First-principles data

Cu₂MgGeTe₄ in Fmm2; DFT (PBEsol); mean atomic volume 27.9 Å³/atom
ordered Hg₀.₇₅Zn₀.₂₅Se in Amm2, (100) biaxial strain, ε = +1%; Stillinger-Weber (force field); mean atomic volume 27.0 Å³/atom
Al₃Cu₂Co in P3̄m1; hybrid DFT (HSE06) (remark: doubtful: it includes the strain energy of another functional's geometry); enthalpy of formation -0.26 eV per atom
CoFe3Ni4 in P4/mmm; EAM (force field); isotropic shear modulus μ (Hill approximation) 59.22 GPa; Young's modulus E in the Hill approximation 156.9 GPa; second-order elastic constant C11 269.9 GPa; second-order elastic constant C12 46.34 GPa; second-order elastic constant C13 131.5 GPa; second-order elastic constant C33 182.5 GPa
NiTe₂O₆F₂ in P3̄; r2SCAN+rVV10; net magnetic moment μ 0.18 μB per atom
ThCs₂Br₆ in Fm3̄m; hybrid DFT (HSE06); calculated E_g 5.48 eV
AlGaCu₂S₄ in I4̄; hybrid DFT (HSE06); calculated E_g 2.63 eV
SnAs2Se2Te2 in I-4m2; DFT (r2SCAN); calculated E_g 0.00 eV
Ni₅Co₂Ru₅ in C2/m; PET-OMat-S (machine-learned potential); enthalpy of formation 0.12 eV per atom
CdMg₂Se₃ in C2/m; DFT (LDA) (remark: doubtful: it includes the strain energy of another functional's geometry); enthalpy of formation -1.04 eV per atom
RuAlO₃ in Pm3̄m; BEEF-vdW (remark: without LO-TO splitting); ω_max(Γ) 543 cm⁻¹
As₃N₅ in C2/c; DFT (r2SCAN); shortest As–X distance (X in the first shell) 1.675 Å; distance from arsenic to the furthest atom in its first coordination sphere 1.860 Å
Ti₆ZrC₂N₅ in Cm, -1% axial strain in the [010] direction; DFT (LDA); DOS near E_F (about ±0.4 eV) 0.341 states/eV per atom
GaZn₂Ca in R3̄m; DFT (r2SCAN); DOS near E_F (about ±0.2 eV) 0.395 states/eV per atom; isotropic shear modulus μ (Hill approximation) 26.48 GPa; Young's modulus E in the Hill approximation 67.81 GPa; second-order elastic constant C11 123.1 GPa; second-order elastic constant C12 38.04 GPa; second-order elastic constant C13 25.07 GPa
C₁₀F₈ in P2₁/c; r2SCAN+D4; mean atomic volume 12.0 Å³/atom [measured: volume 11.76 Å³/atom (100 K, diffraction)]
ordered LaAs₀.₈Sb₀.₂ in Immm; PET-OMat-S (machine-learned potential); lowest optical-branch frequency at the BZ center (negative for an imaginary mode) 55.28 cm⁻¹
Ni₈Zr in I4/mmm; PET-OMat-S (machine-learned potential); lowest optical-branch frequency at the BZ center (negative for an imaginary mode) 139.8 cm⁻¹
WSc₆O₁₂ in R3̄, -2% axial strain in the [11̄00] direction; DFT (PBEsol); calculated E_g 3.17 eV
In₅AuSc in P4/mmm, -1% axial strain in the [001] direction; DFT (r2SCAN); DOS near E_F (about ±0.2 eV) 0.403 states/eV per atom; total energy per atom referenced to zero strain 0.336 meV atom⁻¹; tension-positive uniaxial stress -0.642 GPa
IrZnBr₆ in R3̄; SG4; calculated E_g 0.00 eV
alpha-silver antimony sulfide in C2/c, input structure in space group C2/c; DFT (r2SCAN); mean atomic volume 24.2 Å³/atom [measured: volume 23.17 Å³/atom (diffraction)]
TiPbP₂O₈ in C2/m; PBEsol+U (remark: doubtful); reciprocal of the direction-averaged inverse hole effective mass 2.447 mₑ
ordered ZnS₀.₂₅Se₀.₇₅ in Amm2, -0.5% axial strain in the [010] direction; DFT (PBEsol); reciprocal of the direction-averaged inverse hole effective mass 0.248 mₑ; total energy per atom referenced to zero strain 0.175 meV atom⁻¹; tension-positive uniaxial stress -0.414 GPa
SrO₃ in P4̄2₁m; DFT (PBEsol); electron effective mass m* 1.07 mₑ